First-principles data

Within DFT (PBEsol), ZnRu2V (space group No. 123) is found to have a volume of 13 Å³/atom. Within DFT (PBEsol), PdNiZr4 (space group No. 123) is found to have a volume of 19 Å³/atom. Within DFT (PBEsol), SnCdCu2SeTe3 (space group No. 8) is found to have a volume of 28 Å³/atom. Within PBEsol+D3(BJ), HgCd2SSe2 (space group No. 156) is found to have a volume of 27 Å³/atom. HfTe (space group I41md) was studied in DFT (PBEsol), where its volume equals 23 Å³/atom. Within MACE-MPA-0 (machine-learned potential), GaNa3P2O8 (space group No. 12) is found to have a volume of 12 Å³/atom. In experiments on GaNa3P2O8 (P-1), the volume is 12.20 Å³/atom (293 K, diffraction). Within DFT (PBEsol), Al2YSr (space group No. 38) is found to have a volume of 27 Å³/atom. Within SCAN, RhNiMo2 (space group No. 65) is found to have a volume of 14 Å³/atom. CuReO4 (space group I-4) was studied in mBEEF, where its volume equals 23 Å³/atom. Within HSE06 hybrid DFT, scheelite-type VYO4 (space group No. 88) is found to have a volume of 12 Å³/atom. In the lab, VYO4 (I41/amd) shows a volume of 13.28 Å³/atom (diffraction). Within DFT (PBEsol), NiTi2Si2 (space group No. 127) is found to have a volume of 14 Å³/atom. Within SevenNet-l3i5 (machine-learned potential), Lu2ScSn3O6 (space group C2/m) is found to have a volume of 16 Å³/atom. Within DFT (PBEsol), HgAg2SiSeTe3 (space group No. 8) is found to have a volume of 29 Å³/atom. RuSn2 (space group I4/mcm) (+1.6% biaxial strain in the (100) plane) was studied in DFT (PBEsol), where its volume equals 20 Å³/atom. Experimentally, unstrained RuSn2 (I4/mcm) has a volume of 19.37 Å³/atom (diffraction). MnSr2O2Cl2 (space group No. 139) (under uniaxial strain of +0.8% in the [001] direction) was studied in r²SCAN+rVV10, where its volume equals 18 Å³/atom. TaScCaBaO6 (space group No. 216) was studied in MACE-MPA-0 (machine-learned potential), where its volume equals 14 Å³/atom.